First-principles data

The (11-20) surface of TiSi3C4 (space group P3m1) (7.8 Å film) was studied in DFT-PBE, where its electron affinity equals 4.07 eV. Within r2SCAN+rVV10, an atomically thin sheet of BiSbTe3 (space group No. 11) (N = 2 layers) is found to have an electron affinity of 4.29 eV. Within PW91, the CsO3Cl (100) surface (space group No. 31) (6.6 Å thick layer) is found to have an electron affinity of 0.46 eV. the rock-salt lead telluride (001) surface (19.7 Å thick layer) was studied in DFT-HSE06, where its electron affinity equals 3.51 eV. Measurements on PbTe (cubic, Fm-3m) find an electron affinity of 4.6 eV (298 K). Within rSCAN, an atomically thin sheet of rhombohedral germanium selenide (1-layer) (remark: doubtful) is found to have an electron affinity of 3.35 eV. When GeSe (Pnma) is measured, the electron affinity is 4.27 eV (ionisation energy less the band gap). An atomically thin sheet of ordered Mg0.5Cd0.5Cl2 (space group No. 12) (N = 3 layers) was studied in PBEsol+D3(BJ), where its electron affinity equals 3.98 eV. the rhombohedral germanium telluride (11-20) surface (12.5 Å thick layer) was studied in DFT-PBEsol, where its electron affinity equals 4.14 eV. In experiments on GeTe (R3m), the electron affinity is 4.2 eV (2e+20 carriers per cm³, from Al-Al2O3-GeTe junction, tunnelling). A (11-20)-oriented surface of InGaZnO4 (IGZO) (space group No. 160) (6.7 Å thick layer) was studied in DFT-PBE, where its electron affinity equals 4.80 eV. Within DFT-PBEsol, a (0001) film of Al2O3 (about 9 Å thick, with In for the outermost Al) is found to have an electron affinity of 2.52 eV. Within rSCAN, a (001)-oriented surface of baddeleyite (zirconia) (8.0 Å thick layer) is found to have an electron affinity of 3.18 eV. Experiment gives ZrO2 (phase not stated) an electron affinity of 2.07 eV. Within HSE06@PBE, an atomically thin sheet of monoclinic indium monoselenide (1-layer) is found to have an electron affinity of 3.44 eV. Measurements on InSe (layered, R3m) find an electron affinity of 4.45 eV (few layers). Within DFT-PBEsol, the NbNiO4 (001) surface (space group No. 13) (9.9 Å thick layer) is found to have an electron affinity of 6.71 eV. Within DFT-r2SCAN, the SnNaP (11-20) surface (space group No. 186) (9.8 Å thick layer) is found to have an electron affinity of 3.53 eV. Within DFT-PBE, the Al2SrSi2 (10-11) surface (space group No. 164) (6.5 Å thick layer) is found to have an electron affinity of 4.02 eV. Within PBE+D3, an atomically thin sheet of CdCl2 (cadmium chloride) (space group No. 115) (N = 3 layers) is found to have an electron affinity of 4.57 eV. An atomically thin sheet of ordered PbSe0.5S0.5 was studied in revTPSS, where its electron affinity equals 2.94 eV. The (11-20) surface of ScZnAlO4 (space group R3m) (6.4 Å film) was studied in DFT (LDA), where its electron affinity equals 3.17 eV. Within optB86b-vdW, an atomically thin sheet of Bi2OS2 (space group No. 129) (N = 2 layers) is found to have an electron affinity of 4.55 eV. An atomically thin sheet of ordered HfSe1.5S0.5 (space group No. 8) (N = 3 layers) was studied in r2SCAN+rVV10 (remark: doubtful), where its electron affinity equals 5.11 eV. The (100) surface of In2AsSb (space group Pmn21) (9.1 Å film) was studied in rev-vdW-DF2, where its electron affinity equals 4.23 eV. Within DFT (LDA), an atomically thin sheet of BiSrTe2F (remark: doubtful: the k-mesh, or the interpolation on it, may be too coarse) is found to have an electron affinity of 4.62 eV. Within r2SCAN+D3(BJ), the CdSbS2Br (010) surface (space group No. 12) (7.8 Å thick layer) is found to have an electron affinity of 4.07 eV. Within DFT-r2SCAN, the ordered Ge0.5Sn0.5O2 (010) surface (space group No. 65) (6.6 Å thick layer) is found to have an electron affinity of 6.12 eV. An atomically thin sheet of ordered WS1.5Se0.5 (space group No. 31) (1-layer) was studied in r2SCAN+rVV10 (remark: doubtful), where its electron affinity equals 3.98 eV.